Sr2NiP in R3m
functional: r2SCAN+rVV10
atomic volume: 28 Å³/atom

Li4US5 in I4/m
functional: DFT (r2SCAN)
atomic volume: 18 Å³/atom

Hf2NiSi in P2_1/m
functional: DFT (r2SCAN)
atomic volume: 17 Å³/atom

Pd20Sb7 in R-3
functional: DFT (r2SCAN)
atomic volume: 17 Å³/atom
experiment: volume = 16.22 Å³/atom (diffraction)

Na2CuInF7 in Pnma
functional: r2SCAN+U
atomic volume: 13 Å³/atom

Cs2AgErCl6 in Fm-3m
functional: r2SCAN+rVV10
atomic volume: 30 Å³/atom

Yb2CdO2(SO4) in P-1
functional: DFT (r2SCAN)
atomic volume: 15 Å³/atom

KNO3 in R3m
functional: DFT (r2SCAN)
atomic volume: 15 Å³/atom
experiment: volume = 15.04 Å³/atom (123 K, diffraction)

Sr2Zn2Sn in C2/m
functional: DFT (r2SCAN)
atomic volume: 28 Å³/atom

C4H6CdO2S4 in C2/c
functional: r2SCAN+rVV10
atomic volume: 13 Å³/atom
experiment: volume = 13.21 Å³/atom (123 K, diffraction)

Sc4ZrRh in C2/m
functional: DFT (r2SCAN)
atomic volume: 22 Å³/atom

CoMn2SiO4 in Cm
functional: r2SCAN+U
atomic volume: 12 Å³/atom

SrCaBiSbO6 in P222
functional: DFT (r2SCAN)
atomic volume: 14 Å³/atom

Ag2CuF5 in Pbam
functional: r2SCAN+U
atomic volume: 12 Å³/atom

ordered Ba3Mg0.5Zn0.5 in I4/mmm
functional: DFT (r2SCAN)
atomic volume: 52 Å³/atom

Ti2ZnIn in P4/mmm
functional: DFT (r2SCAN)
atomic volume: 17 Å³/atom

Li3PuCl7 in Cm
functional: r2SCAN+U
atomic volume: 26 Å³/atom

PbPuO5 in C2/c
functional: DFT (r2SCAN)
atomic volume: 17 Å³/atom

NbFeNi in Imma
functional: DFT (r2SCAN)
atomic volume: 13 Å³/atom

AmBrCl2 in Pm
functional: r2SCAN+rVV10
atomic volume: 26 Å³/atom

FePdPt4 in P4/mmm
functional: DFT (r2SCAN)
atomic volume: 15 Å³/atom

Lu2Ti2O7 in P2_1
functional: DFT (r2SCAN)
atomic volume: 11 Å³/atom

Mg4Pd5Zn in P4/mmm
functional: DFT (r2SCAN)
atomic volume: 15 Å³/atom

Sn2AsSe in R-3m
functional: r2SCAN+rVV10
atomic volume: 25 Å³/atom

Zr2Ru in Cmcm
functional: DFT (r2SCAN)
atomic volume: 19 Å³/atom

half-Heusler MnPdSb in F-43m
functional: DFT (r2SCAN)
atomic volume: 20 Å³/atom
experiment: volume = 20.16 Å³/atom (diffraction)

LiThNSe in R-3m
functional: DFT (r2SCAN)
atomic volume: 19 Å³/atom

LaNi2 in P6/mmm
functional: DFT (r2SCAN)
atomic volume: 19 Å³/atom
experiment: LaNi2 (Fd-3m): volume = 16.56 Å³/atom (diffraction)

K3Cu2HgCl9 in C2/m
functional: r2SCAN+rVV10
atomic volume: 24 Å³/atom

Sc4AuGaO in Cmcm
functional: DFT (r2SCAN)
atomic volume: 18 Å³/atom

BaRu4As12 skutterudite
functional: DFT (r2SCAN)
atomic volume: 19 Å³/atom

Nb5Cr4Fe in P4/mmm
functional: DFT (r2SCAN)
atomic volume: 15 Å³/atom